Simulation summary

* BaYNO (space group Pca2<sub>1</sub>): PBEsol calculated band gap 1.87 eV
* USeO5 (space group P21/m): HISS calculated band gap 5.15 eV
* Sc<sub>3</sub>NiZn<sub>2</sub> (space group P2/m): HISS calculated band gap 0.00 eV
* strontium selenite (SrSeO<sub>3</sub>) (space group P2<sub>1</sub>/m), (100) surface plane, t<sub>film</sub> = 16.9 Å: HSE12 calculated band gap 5.51 eV
* TaV<sub>7</sub>Cr<sub>2</sub>Mn<sub>2</sub> (space group I4mm): PBEsol+DMFT calculated band gap 0.00 eV
* H<sub>3</sub>CdSI<sub>3</sub> (space group P1), two-dimensional crystal, N = 2 layers: HSE06+D3 calculated band gap 3.08 eV
* (100) CaAuIn surface (space group Pnma), t<sub>film</sub> = 3.6 Å: v2-sregTM calculated band gap 0.00 eV
* (101) MgHf<sub>4</sub>In<sub>5</sub> surface (space group P4/mmm), t<sub>film</sub> = 6.1 Å: HSE06 calculated band gap 0.00 eV
* Al<sub>3</sub>InGa<sub>2</sub>Te<sub>6</sub> (space group Cm): AM05 calculated band gap 0.00 eV
* (010) K<sub>2</sub>HOBr surface (space group P2<sub>1</sub>/m), t<sub>film</sub> = 8.4 Å: r2SCAN+D3(BJ)-ATM calculated band gap 4.16 eV
* (101) Zr<sub>4</sub>TiZn<sub>5</sub> surface (space group P4/mmm), t<sub>film</sub> = 12.7 Å: HISS calculated band gap 0.00 eV
* Ti5In (space group Cmmm): HSE12s calculated band gap 0.00 eV
* Ba<sub>4</sub>Zn<sub>2</sub>As<sub>2</sub>BiSb (space group Pm): N12 calculated band gap 0.29 eV
* MgHfN<sub>2</sub> (space group R-3m): LDA calculated band gap 1.12 eV
* L21 MnCo<sub>2</sub>Ge: PBEsol calculated band gap 0.00 eV; vs measured: band gap 0 eV (L21 Heusler, metallic, no gap)
* Y3IrAu2In3 (space group P-62m): vdW-DF-C09 calculated band gap 0.00 eV
* (010) La<sub>2</sub>WN<sub>4</sub> surface (space group Fddd), t<sub>film</sub> = 5.3 Å: HSE06 calculated band gap 2.26 eV
* (001) TaRhP surface (space group Pnma), t<sub>film</sub> = 14.3 Å: HISS calculated band gap 0.00 eV; vs measured: bulk TaRhP (C37 (Co2Si type), Pnma): band gap 0 eV (a metal, no gap)
* Hf4Ag3PdCu4 (space group I4mm): HSE06 calculated band gap 0.00 eV
* bismuth(III) telluride (Bi<sub>2</sub>Te<sub>3</sub>) (space group R3m), two-dimensional crystal, N = 2 layers: HSE06+D3 calculated band gap 0.99 eV; vs measured: Bi2Te3 (R-3m): band gap 0.5 eV (film, 1 layer, In situ ARPES)
* (100) Nb<sub>5</sub>Sn surface (space group Cmmm), t<sub>film</sub> = 4.6 Å: HSE03 calculated band gap 0.00 eV
* Zr<sub>3</sub>Mn<sub>3</sub>Ir<sub>3</sub>SiGe<sub>2</sub> (space group Imm2): TASK calculated band gap 0.88 eV
* Pd (space group R-3m): HSEsol calculated band gap 0.00 eV; vs measured: Pd (Fm-3m): band gap 0 eV (a metal, no gap)
* TaMoS2Te2 (space group Pm), sheet, 3 layers: r2SCAN+rVV10 calculated band gap 0.00 eV